DFT results

Crystal, Space group, Theory, Remark, Result, experiment
KBaB5O9, P21/c, r2SCAN+rVV10, -, lattice constant a 6.669 Å; lattice constant b 14.378 Å; lattice constant c 8.363 Å; cell angle β 104.54 degrees, -
HgSO4 (mercuric sulfate), "Pmn21, no. 31", revPBE, it relaxed far from the starting structure, energy of formation -0.83 eV/atom, "formation enthalpy -707.4 kJ/mol (powder, standard thermochemical table)"
Rb2TeI6 (rubidium hexaiodotellurate), "Fm-3m, no. 225", vdW-DF-cx, -, volume 42.8 Å³/atom, -
spinel cadmium chromium selenide, "Fd-3m, no. 227", HSE06+D3, D3 may have made this false, bulk modulus 83 GPa, "bulk modulus 81 GPa (powder, 300 K, synchrotron XRD in helium)"
K2Zn(CN)4, Fd-3m, vdW-DF2, -, volume 22.9 Å³/atom, volume 22.41 Å³/atom (diffraction)
anatase titanium dioxide, -, revPBE, -, volume 11.9 Å³/atom, "volume 11.35 Å³/atom (298 K, diffraction)"
PbB4O7 (lead tetraborate), "Pmn21, no. 31", HSE06, -, lattice constant a 10.859 Å; lattice constant b 4.455 Å, "a = 10.86, b = 4.463, c = 4.251 Å (293 K, diffraction, on the paper's own axes)"
Sc5Pb3, "P63/mcm, no. 193", r2SCAN, -, cohesive energy 4.17 eV per atom, -